Within HSE06, ZnCd<sub>5</sub>SnO<sub>8</sub> (Immm, no. 71) is found to have a volume per atom of 13.4 Å^3/atom.
Within HSE06, Ba2SrCaS4 (Cmmm) is found to have a volume per atom of 29.4 Å^3/atom.
Within PBEsol, TaNbAs<sub>4</sub> (P1, no. 1) is found to have a volume per atom of 17.7 Å^3/atom.
Within PBEsol, ZrPdHg<sub>2</sub> (P4/mmm, no. 123) is found to have a volume per atom of 19.3 Å^3/atom.
Within r2SCAN+D3(BJ), TiMo3S4Se2Te2 (Cm) is found to have a volume per atom of 20.7 Å^3/atom.
In<sub>5</sub>AlAs<sub>4</sub>Sb<sub>2</sub> (Pm, no. 6) was studied in PET-OMAD-S (machine-learned potential), where its volume per atom equals 29.4 Å^3/atom.
Within r2SCAN, Pu<sub>2</sub>RuOsB<sub>8</sub> (Amm2, no. 38) (remark: not the ground state) is found to have a volume per atom of 10.3 Å^3/atom.
Ba<sub>4</sub>GeBr<sub>4</sub> (P-1, no. 2) was studied in r2SCAN, where its volume per atom equals 43.9 Å^3/atom.
BaSrZr<sub>2</sub>As<sub>4</sub>O<sub>16</sub> (C2/m, no. 12) was studied in HSE06, where its volume per atom equals 15.8 Å^3/atom.
Within HSE06, WTa2Ru5 (Fmm2) is found to have a volume per atom of 14.7 Å^3/atom.
Within MACE-MPA-0 (machine-learned potential), Sc<sub>5</sub>SiSe<sub>2</sub>S<sub>3</sub> (C2/m, no. 12) is found to have a volume per atom of 20.7 Å^3/atom.
Within EAM (force field), TiTa<sub>6</sub>W<sub>5</sub> (Immm, no. 71) is found to have a volume per atom of 17.0 Å^3/atom.
RuRhPtAl<sub>3</sub> (Amm2, no. 38) was studied in r2SCAN, where its volume per atom equals 13.5 Å^3/atom.
Mg<sub>3</sub>RhPt<sub>2</sub>In<sub>3</sub> (P-62m, no. 189) was studied in PET-OMat-S (machine-learned potential), where its volume per atom equals 18.6 Å^3/atom.
Within HSE06, SiGeC<sub>2</sub> (Pmn2<sub>1</sub>, no. 31) is found to have a volume per atom of 11.5 Å^3/atom.
hafnium titanium tin sulfide (HfTiSnS6) (P1) was studied in r2SCAN+D3(BJ), where its volume per atom equals 21.7 Å^3/atom.
Within MACE-MPA-0 (machine-learned potential), Cs<sub>2</sub>MnBr<sub>6</sub> (Fm-3m, no. 225) is found to have a volume per atom of 37.7 Å^3/atom.
Ta<sub>3</sub>Nb<sub>4</sub>Co<sub>6</sub> (R-3m, no. 166) was studied in r2SCAN, where its volume per atom equals 14.1 Å^3/atom.
Within PBEsol, Sc<sub>2</sub>Te<sub>3</sub> (scandium(III) telluride) (Fddd, no. 70) is found to have a volume per atom of 28.4 Å^3/atom. As measured, it has a volume of 29.41 Å³/atom (298 K, diffraction).
Ge<sub>2</sub>Bi<sub>2</sub>S<sub>2</sub>Te<sub>3</sub> (Cm, no. 8) was studied in rev-vdW-DF2, where its volume per atom equals 28.6 Å^3/atom.
Y3AlInN5 (Imm2) was studied in PBEsol, where its volume per atom equals 13.0 Å^3/atom.
Within PBEsol, LaIrGe (P2<sub>1</sub>3, no. 198) is found to have a volume per atom of 22.4 Å^3/atom.
Within r2SCAN, RuPt<sub>2</sub>Al<sub>4</sub> (R-3m, no. 166) is found to have a volume per atom of 15.1 Å^3/atom.
Within LDA, cubic diamond (carbon) is found to have a volume per atom of 5.5 Å^3/atom. Measurements on it find a volume of 5.67 Å³/atom (diffraction).
Al<sub>8</sub>N<sub>2</sub>P<sub>4</sub>SbAs (Fmm2, no. 42) was studied in r2SCAN, where its volume per atom equals 18.5 Å^3/atom.
Mg4ZnCdO6 (Pm) was studied in HSE06, where its volume per atom equals 10.1 Å^3/atom.
BaSrAu<sub>4</sub> (P6/mmm, no. 191) was studied in PET-OMat-S (machine-learned potential), where its volume per atom equals 27.8 Å^3/atom.
Within rev-vdW-DF2, HfSn<sub>3</sub>S<sub>8</sub> (Cm, no. 8) is found to have a volume per atom of 22.9 Å^3/atom.
Within LDA, Heusler MgNi<sub>2</sub>In is found to have a volume per atom of 13.8 Å^3/atom.
WSeO<sub>6</sub> (P312, no. 149) was studied in r2SCAN, where its volume per atom equals 10.2 Å^3/atom.
InGa2Al2BAs6 (Cm) was studied in PBEsol, where its volume per atom equals 22.0 Å^3/atom.
Within r2SCAN+rVV10, Ba<sub>2</sub>Cu<sub>2</sub>HfS<sub>5</sub> (C2/m, no. 12) is found to have a volume per atom of 21.8 Å^3/atom.